First-principles data

Formula  Symmetry  Case  Method  Remark  Result  lab value
NaRhF6  Fm-3m  O substituting for F, 4.17% O  r²SCAN  doubtful  cell parameter a 8.262 Å; mean distance between the dopant and the closest atom 1.754 Å; relative change in volume per atom 0.473 %  -
intermetallic LaYPd4Al2  P-6m2  -  r²SCAN  -  cell parameter a 4.389 Å; c 9.459 Å  -
beta-PbO  Pbcm  -  r²SCAN+rVV10  -  cell parameter a 5.930 Å; unit-cell parameter b 5.509 Å; c 4.706 Å  a = 5.891, b = 5.489, c = 4.775 Å (diffraction, on the paper's own axes)
Sc2Ir2O7  Fd-3m  -  r²SCAN  -  cell parameter a 9.851 Å  -
intermetallic RhCo  I41/amd  -  r²SCAN  -  cell parameter a 3.657 Å; c 7.629 Å; crystallographic density D_x 10.53 g/cc; ⟨d_NN⟩ 2.586 Å; shortest interatomic contact 2.586 Å  -
NbTe4  C2/c  Fe substituting for Nb, 1 in 6  PBEsol  -  cell parameter a 9.183 Å; unit-cell parameter b 9.185 Å; c 6.807 Å; average distance from the impurity site to the 8 nearest atoms 2.793 Å; relative change in volume per atom 0.216 %  -
MgHfFe4  F-43m  -  PBEsol  -  cell parameter a 6.787 Å  -
Ni3Ti-type TiPt3  -  point defect Na_{Pt} (site 1 of 2), 2.78% Na doping  r²SCAN  -  cell parameter a 5.554 Å; c 9.058 Å; average distance from the impurity site to the 12 nearest atoms 2.802 Å; relative change in volume per atom 0.277 %  -
yttrium silver palladium oxide YAgPd6O8  Pm-3  point defect N_{O}, 1 out of 16  r²SCAN  -  cell parameter a 5.776 Å; average distance from the impurity site to the 3 nearest atoms 1.971 Å; relative change in volume per atom -0.026 %  -
Fe1 O8 Rb1 S2  P-3  -  r²SCAN  not the ground state  cell parameter a 4.877 Å; c 8.304 Å  -
strontium palladium zinc silicide Sr2Pd4ZnSi3  P-4m2  point defect Sb_{Si} (4-fold site), 1 out of 12  r²SCAN  -  cell parameter a 4.379 Å; c 9.916 Å; average distance from the impurity site to the 4 nearest atoms 2.697 Å; relative change in volume per atom 1.468 %  -
yttrium manganese carbide YMnC2  P63/mmc  point defect Ge_{C}, 1 out of 16  PBEsol  -  cell parameter a 3.397 Å; c 9.542 Å; mean distance between the dopant and the closest atom 1.882 Å; relative change in volume per atom 3.970 %  -